First-principles data

crystal & space group & system & functional & remark & result & experimental value \\
\hline
Ni4Au3 & I4/mmm & (100) surface, 6.9 Å film & PBEsol & - & surface energy 1.8 J/m² & - \\
La8SbP3Te4 & R-3m & neutral Te vacancy (site 2 of 2), 32-atom cell, from the pure elements & r2SCAN+SOC & doubtful: it includes the strain energy of another functional's geometry & E_f 4.5 eV & - \\
ScZrBi & P4/nmm & (100) surface, 10.6 Å film & LDA & - & workfunction 3.9 eV & - \\
CaYAl2Si2 & C2/m & - & r2SCAN & - & lattice parameter a 7.211 Å; unit-cell edge length b 4.154 Å; lattice constant c 8.506 Å; ρ 3.117 g/cc; average nearest-neighbor distance 2.668 Å; mean bond length at the Y site for 12-fold coordination 3.175 Å & - \\
WTi2B2 & - & (100)-oriented film, about 9 Å thick (on the ordered crystal's own axes), with Hf for the outermost Ti & r2SCAN & - & workfunction 3.7 eV & - \\
Pd2F5 & P-1 & neutral Pd vacancy (site 2 of 2), 28-atom cell & r2SCAN & - & mean density of states in a window of roughly ±0.4 eV centred on E_F 0.364 states/eV per atom & - \\
Os2B3(10-10) slab & P63/mmc & 10.1 Å film & HSE06 & - & mean density of states in a window of roughly ±0.2 eV centred on E_F 0.191 states/eV per atom & - \\
AuCu & Pm-3m & (110) surface, 8.6 Å film & r2SCAN+SOC & - & surface energy 1.2 J/m² & - \\
MgBa2S2I2(100) slab & I4/mmm & 9.9 Å film & vdW-DF3-opt1 & - & calculated bandgap 2.6 eV & - \\
Hf5Mo5Ge6 & P321 & neutral Mo vacancy (14-fold site), 32-atom cell & HSE06 & - & mean density of states in a window of roughly ±0.4 eV centred on E_F 0.452 states/eV per atom & - \\
Cu3Au-type PbPt3 & - & - & LDA & - & volume per atom 17 A^3/atom & volume = 16.71 Å³/atom (diffraction) \\
AuInSn & P63mc & Li substituting for Au, 1 in 8 & PET-MAD-S 1.6 (machine-learned potential) & - & substitutional energy 0.0 eV & - \\
FeSr2O3Br & P4/nmm & two-dimensional crystal, 1 layer & HSE06+D3(BJ) & - & largest local magnetic moment (spin contribution) 4.155 μB & - \\
SnTa2HfSe8 & P2/m & - & MS1 & - & calculated bandgap 0.0 eV & - \\
RbICl & P-1 & Cs substituting for Rb, 1 in 10 & BEEF-vdW & doubtful: it includes the strain energy of another functional's geometry & substitutional energy -0.1 eV & - \\
Cd2CaCs2S4 & C2/m & neutral Cd vacancy, 36-atom cell, from the pure elements & r2SCAN & - & E_f 3.8 eV & - \\